crystal & space group & theory & bandgap (r2SCAN, SOC included) [eV] & experiment \\
\hline
Pb3Po2I2 & C2/m & r²SCAN + SOC & 0.00 & - \\
h-tungsten trioxide & P6/mmm & r²SCAN + SOC & 0.90 & WO3 (P6/mmm): band gap 2.81 eV (nanostructure, UV-vis diffuse reflectance) \\
NH4SbO2 & P21/c & r²SCAN + SOC & 3.24 & - \\
GaPd2Ti2Sb & I-42d & r²SCAN + SOC & 0.60 & - \\
C10H23NOZn & P-1 & r²SCAN + SOC & 4.39 & - \\
dithorium oxide phosphate & Cmce & r²SCAN + SOC & 5.66 & - \\
C10H10Br2O6 & Cc & r²SCAN + SOC & 2.80 & - \\
bismuth dioxide & C2/c & r²SCAN + SOC & 1.64 & optical gap 2.0 eV (monoclinic, powder, UV-Vis diffuse reflectance) \\